PtCoNi6 in P4/mmm was studied in LAK, where its density of states within about 0.2 eV of the Fermi level equals 0.932 states/eV per atom, its spin polarisation near the Fermi level equals -68.72 % and its largest spin moment on one atom equals 2.071 μB.
Within rigid-ion Morse (force field), MgZnO2 in R-3m (remark: without LO-TO splitting) is found to have a highest zone-center phonon of 706 cm-1.
ScGaN2 in R-3m (+1% biaxial strain in the (0001) plane, other dimensions held) was studied in DFT (LDA), where its computed band gap equals 1.37 eV.
Within revPBE, cubic HfTa2 in Fd-3m, no. 227 (using the HfV2 cell parameters) is found to have a lowest optical phonon at the zone centre (negative if imaginary) of 78.67 cm⁻¹.
Within DFT-PBEsol, trigonal CNNb2 in P3m1, no. 156 is found to have a density of states within about 0.2 eV of the Fermi level of 0.698 states/eV per atom and a mean Fermi velocity of 3.667 10⁵ m/s.
tetragonal AlInN8Sc6 in P-42m, no. 111 was studied in DFT-r2SCAN, where its hole mass (harmonic mean over directions) equals 3.129 m_e.
monoclinic HfS4Sn in P2/m, no. 10 ((100) biaxial strain, ε_∥ = +3%, ε_⊥ = 0) was studied in SevenNet-l3i5+D3(BJ) (machine-learned potential), where its lowest optical phonon at the zone centre (negative if imaginary) equals 60.02 cm⁻¹.
Within DFT (LDA), HfTaSi2 in P4/mmm is found to have a volume of 17.2 Å³/atom.
Within DFT-PBEsol, orthorhombic O5TiW in Amm2, no. 38 ((001) biaxial strain, ε = -2.4%) is found to have a longest distance from O to its first shell of neighbours of 2.064 Å and a strain normal to the (001) plane of 2.085 %.
Within rev-vdW-DF2, a sheet of Ge2SSe (ε_biax = +0.5% in plane) is found to have an electron affinity of 3.49 eV.
zinc-blende BeO was studied in PET-OMAD-S (machine-learned potential), where its volume equals 6.9 Å³/atom. Experiment gives BeO (P63mc) a volume of 6.90 Å³/atom (diffraction).
Within PET-OMat-S (machine-learned potential), CdZn5O6 in P3m1 (-1.5% biaxial strain in the (0001) plane) is found to have a volume of 12.9 Å³/atom.
Within MACE-MPA-0 (machine-learned potential), rhombohedral AsGaIn2Li4 in R-3m, no. 166 is found to have a volume of 17.9 Å³/atom.
Within PBE+D3(BJ), tetragonal Al2PSb in P-4m2, no. 115 (remark: without LO-TO splitting) is found to have a highest zone-center phonon of 394 cm-1.
Within PBE+U, monoclinic Cr2Li3O13Ti4 in C2/m, no. 12 is found to have a volume of 11.8 Å³/atom.
tetragonal Al8Cu2RhTi in P422, no. 89 was studied in rSCAN (remark: doubtful: it includes the strain energy of another functional's geometry), where its formation energy equals -0.23 eV/atom.
tetragonal C2TaV in P4/mmm, no. 123 was studied in SevenNet-0 (machine-learned potential), where its bulk modulus equals 328 GPa.
Within SevenNet-0 (machine-learned potential), monoclinic HfN3W2 in P2/m, no. 10 (10 GPa) (remark: doubtful: it relaxed to a cell whose proportions differ from the given one's by over 8%) is found to have a volume of 10.2 Å³/atom.
Within DFT (LDA), orthorhombic CrO4Pb in Cmmm, no. 65 is found to have a density of states within about 0.2 eV of the Fermi level of 0.417 states/eV per atom, a spin polarisation near the Fermi level of 92.96 % and a largest spin moment on one atom of 1.856 μB.
Within PET-OMat-S (machine-learned potential), tetragonal Cu2FN in P-4m2, no. 115 (10 GPa) is found to have a volume of 10.9 Å³/atom.
trigonal Ge6SiSn5 in P31m, no. 157 (under +1.5% shear between [1-100] and [11-20]) was studied in DFT-r2SCAN, where its energy relative to the unstrained cell equals 0.653 meV/atom and its shear stress equals 0.565 GPa.
Within DFT-HSE06, tetragonal Ca2O6ScV in I4/m, no. 87 ((001) biaxial strain, ε = +1%) is found to have a computed smallest direct gap of 2.868 eV.
Within DFT-r2SCAN, orthorhombic MgO3V in Cmcm, no. 63 is found to have a magnetic moment of 0.20 μB/atom.
Within PBE+D3, a sheet of CdF2 (+3.2% uniaxial strain along a shortest lattice vector) is found to have a lowest optical phonon at the zone centre (negative if imaginary) of 220.9 cm⁻¹.
monoclinic Al2GaP3 in Cc, no. 9 ((010) biaxial strain, ε = +2.4%) was studied in PET-MAD-S 1.6+D3(BJ) (machine-learned potential), where its volume equals 20.9 Å³/atom.
Ba3Si6N2O12 in P-3 (+2% uniaxial strain along [1-100]) was studied in DFT-r2SCAN, where its lattice constant a equals 7.620 Å, its lattice constant c equals 6.469 Å, its density equals 4.143 g/cm³, its mean distance to the nearest neighbour equals 1.772 Å, its shortest distance from Si to its first shell of neighbours equals 1.589 Å and its longest distance from Si to its first shell of neighbours equals 1.744 Å. Experimentally, unstrained Ba3Si6N2O12 (P-3) has a = 7.5, c = 6.5 Å.
Cs2ThF6 in P-62m was studied in DFT-r2SCAN (remark: without LO-TO splitting), where its highest zone-center phonon equals 441 cm-1.
rhombohedral CdSSeZn in R3m, no. 160 was studied in DFT-PBEsol, where its lowest optical phonon at the zone centre (negative if imaginary) equals 47.27 cm⁻¹.
Ti2VTa2C5 in R-3m (-1.5% biaxial strain in the (0001) plane) was studied in PET-MAD-S 1.6 (machine-learned potential), where its energy relative to the unstrained cell equals 6.385 meV/atom and its mean in-plane stress, positive in tension equals -6.790 GPa.
orthorhombic As3BiNi4 in Pmm2, no. 25 (-0.5% uniaxial deformation along [100]) was studied in MACE-MPA-0 (machine-learned potential), where its energy relative to the unstrained cell equals 0.151 meV/atom and its uniaxial stress, positive in tension equals -0.598 GPa.
Within PET-OMAD-S (machine-learned potential), β-BW in Cmcm, no. 63 is found to have a volume of 10.3 Å³/atom. In experiments on BW (I41/amd), the volume is 10.27 Å³/atom (diffraction).
GaAl3S6 in R3 (+1.6% biaxial strain in the (0001) plane, other dimensions held) was studied in HSE06+D3(BJ), where its computed band gap equals 2.73 eV.